First-principles data

| Crystal | Space group | Case | Functional | Remark | Result | lab value |
|---|---|---|---|---|---|---|
| Mn3Ru3In2C2 | P4mm, tetragonal | - | r2SCAN | doubtful: it includes the strain energy of another functional's geometry | configurational energy (P-4m2 ordering taken as zero) -35.31 meV per atom | - |
| Na5InSe2S2 | P2_1, monoclinic | - | PBE | doubtful: it includes the strain energy of another functional's geometry | formation energy per atom -1.01 eV/atom | - |
| fcc copper | - | - | PBEsol | - | stiffness matrix element C44 92.09 GPa; ν (Hill average) 0.341; longitudinal sound velocity vl (polycrystalline) 5.121 km/s; vt (polycrystal) 2.514 km/s; elastic Debye temperature θD 374.1 K | C44 = 75.6 GPa (cubic, single crystal), Poisson's ratio = 0.34 (polycrystal, 295 K), longitudinal speed of sound = 5010 m/s (298 K, rolled), transverse speed of sound = 2260 m/s, or 2.26 km/s (mean value), Debye temperature = 330 K (single crystal, from elastic constants, from literature single-crystal elastic constants) |
| Mg2Bi | P6/mmm, hexagonal | - | LDA | doubtful; without LO-TO splitting | highest Γ-point phonon frequency 279 1/cm | - |
| α-gallium nitride | - | - | GFN1-xTB (tight binding) | - | lowest zone-center optical phonon frequency (negative if imaginary) 97.18 1/cm | - |
| cubic barium zirconate | - | - | PET-MAD-S 1.6 (machine-learned potential) | - | average volume per atom 14.8 Å³ per atom | volume = 14.73 Å³/atom (diffraction) |
| Li4MoFe3P4 | Amm2, orthorhombic | - | SevenNet-l3i5 (machine-learned potential) | - | shear modulus (VRH average) 33.23 GPa; modulus of elasticity (Hill average) 86.60 GPa | - |
| BiRuFe2O6 | R3, rhombohedral | - | r2SCAN | - | net magnetization 0.10 μ_B/atom | - |
| antifluorite sodium sulfide | Fm-3m, cubic | +1% equibiaxial strain in (001) | LDA | - | calculated Eg (direct) 2.156 eV | - |
| PbGe2WO8 | Cmm2 | - | TPSS | doubtful: it includes the strain energy of another functional's geometry | formation energy per atom -1.50 eV/atom | - |
| α-gallium oxide | R-3c, rhombohedral | +2% biaxial strain parallel to (0001), zero out-of-plane strain | PBEsol | - | calculated Eg (direct) 2.450 eV | unstrained Ga2O3 (corundum, R-3c): smallest direct gap = 5.32 eV |
| Ge3Si3N8 | P-6, hexagonal | -0.75% equibiaxial strain in (0001) | PBE | - | average volume per atom 11.5 Å³ per atom | - |